DFT results

orthorhombic tridymite (O2Si) in C2221 / PBEsol / calculated lowest direct bandgap: 5.698 eV; vs expt.: O2Si (P42/mnm): optical gap = 8.75 eV (single crystal, 290 K, optical absorption threshold)
CuRb5Se3 in P-62m / r2SCAN+D3(BJ) (remark: doubtful) / reciprocal of the direction-averaged inverse hole effective mass: 3.162 m_0
Nb2O5 in Pmm2, +4.5% biaxial strain in the (001) plane / PBE / length of lattice vector a: 4.012 Å / b lattice parameter: 7.749 Å / cell parameter along the c axis: 6.076 Å / calculated density: 4.674 g cm⁻³ / average nearest-neighbor distance: 1.971 Å / shortest O nearest-neighbour distance: 1.911 Å; vs expt.: unstrained Nb2O5 (phase not stated): density = 4.47 g/cm³ (given as specific gravity)
Ag5AuSn2 in Amm2 / PBEsol / calculated density: 11.10 g cm⁻³ / average nearest-neighbor distance: 2.902 Å / length of lattice vector a: 4.740 Å / b lattice parameter: 5.939 Å / cell parameter along the c axis: 10.35 Å / average distance from the Ag site to its 12 nearest neighbors: 2.950 Å